First-principles data

| Formula | Space group | System | Theory | Remark | Result | lab value |
|---|---|---|---|---|---|---|
| Ga₄Ca₃Si₂ | C2/m | (110) slab, 7.8 Å slab | r2SCAN | - | mean distance to the nearest neighbour 2.632 Å; distance between the film's outermost nuclei 6.873 Å; shortest distance between two atoms 2.360 Å | - |
| TaNbAgS4 | - | neutral Ag-on-Nb antisite in a sheet, 28-atom cell | HSE06 | doubtful | work function 5.49 eV | - |
| ordered MoSe₀.₅Te₁.₅ | Pm | two-dimensional (2D) nanosheet, 3L | SG4 | doubtful | work function 4.32 eV | - |
| AgLaSrSe₃ | P2₁/m | - | r2SCAN | - | hole mass (harmonic mean over directions) 0.554 m_e | - |
| Ag₄LaMg₂Ca | R3̄m | neutral Va_Ca, 32-atom host supercell, chemical potentials taken from the elemental phases | PBEsol | - | formation energy 1.29 eV | - |
| Cu₄Ag₅ | P31m | (101̄0) slab, 16.5 Å slab | N12 | - | work function 3.90 eV | - |
| ordered Ta₂Mo₀.₅W₀.₅Co₅ | Fmmm | - | r2SCAN | - | volume 12.5 Å³ per atom | - |
| Cr2Pd3Pt5 | Pm | - | HSE06 | not the ground state; doubtful: the cell isn't fully relaxed | density of states within about 0.4 eV of the Fermi level 0.638 states/eV per atom; spin polarisation near the Fermi level 41.01 %; largest spin moment on one atom 3.624 μB; energy of mixing from CrPd4 and CrPt4 in the I4/m structure 0.741 meV/atom | - |
| MgHf2Ga9 | P4/mmm | Ti substituting for Hf, 1 in 8 | r2SCAN | - | substitution energy 0.20 eV | - |
| Pt3Au2Cu4 | C2/m | (100) surface, 8.0 Å film | PBEsol | - | work function 4.98 eV | - |
| CaGe₃ | I4/mmm | (100) slab, 7.6 Å slab | r2SCAN | - | work function 3.55 eV | - |
| RuFeRhGa | F-43m | (110) surface, 6.3 Å film | PBEsol | - | mean distance to the nearest neighbour 2.518 Å; distance between the film's outermost nuclei 4.486 Å; shortest distance between two atoms 2.474 Å | - |
| GaAl5N4P2 | P3m1 | neutral Al vacancy (site 1 of 5), 36-atom cell, from the pure elements | PBEsol | - | formation energy 4.24 eV | - |
| zinc diarsenide (ZnAs₂) | P4₃2₁2 | (001) slab, 4.8 Å slab | SCAN+rVV10 | - | ionization energy 5.07 eV | - |
| ordered Ba₀.₅Ca₁.₅ZnNSb | Pm | - | optB88-vdW | doubtful: it includes the strain energy of another functional's geometry | formation energy -0.89 eV per atom | - |
| Cu2TlAlS4 | I-4 | - | r2SCAN | - | hole mass (harmonic mean over directions) 0.283 m_e; shear modulus (Hill average) 28.65 GPa; Young's modulus (Hill average) 76.14 GPa; elastic constant C11 97.88 GPa; elastic constant C12 61.10 GPa; elastic constant C13 62.87 GPa | - |
| SnPbK₂As₂ | P3m1 | - | PBEsol | without LO-TO splitting | highest zone-center phonon 206 cm⁻¹ | - |
| chalcopyrite zinc tin diarsenide | I4̄2d | vanadium incorporated on the Zn sublattice, sublattice concentration 1/8 | PBEsol | - | substitution energy 1.28 eV | - |
| PbCdCa | P6̄2m | (101̄0) slab, 6.7 Å slab | LDA | - | work function 2.96 eV | - |
| HfNb3C2N2 | Cm | (010) surface, 4.6 Å film | HSE06 | - | theoretical band gap 0.00 eV | - |
| TiCu2Al | P63/mmc | (10-10) surface, 3.5 Å film | r2SCAN | - | surface energy 2.34 J/m² | - |
| Pb₃SeSTe | C2/c | - | PBEsol | - | formation energy -0.46 eV per atom | - |
| Bi₄Y₅S | I4/m | - | r2SCAN | - | lattice constant a 9.746 Å; lattice constant c 6.217 Å | - |
| ScSi₂NbO₈ | I4̄ | neutral Va_Nb, 48-atom host supercell, chemical potentials taken from the elemental phases | r2SCAN | - | formation energy 17.72 eV | - |
| Fe2CoPt3 | Cmmm | (010) surface, 17.0 Å film | r2SCAN | - | mean distance to the nearest neighbour 2.649 Å; distance between the film's outermost nuclei 15.35 Å; shortest distance between two atoms 2.615 Å | - |
| Al₁₁Sr₃ | Immm | neutral Va_Al (6-fold site), Al-rich case, periodic cell with 42 atoms | r2SCAN | - | formation energy 0.84 eV | - |
| LaBaSb | I4/mmm | - | HSEsol | - | density of states within about 0.4 eV of the Fermi level 0.875 states/eV per atom | - |
| ZrYSe₃ | P1̄ | neutral Va_Y, 30 atoms per supercell | vdW-DF-C09 | - | density of states within about 0.4 eV of the Fermi level 0.359 states/eV per atom | - |
| Ge₂As₂Te₅ | P3̄m1 | Ag_Te (next to 3 As), sublattice concentration 1/20 | r²SCAN+rVV10 | - | substitution energy 1.04 eV | - |
| InYSe₃ | P2₁/m | (100) slab, 7.0 Å slab | r2SCAN | - | surface energy 0.21 J/m² | - |
| fluorite neptunium(IV) oxide | - | La_Np, sublattice concentration 1/8 | HSE06 | - | theoretical widest gap near the Fermi level 2.196 eV; theoretical gap between filled and empty levels 0.000 eV; net spin moment of the cell 20 μB; largest spin moment on one atom 2.916 μB | NpO2 (Fm-3m): band gap 2.85 eV (film, 295 K, optical absorption) |
| CuNiHfMg | F4̄3m | Mn_Cu, sublattice concentration 1/8 | r2SCAN | - | lattice constant a 6.218 Å; mean distance from the doped site to its 8 nearest neighbours 2.656 Å; change in volume per atom -0.448 % | - |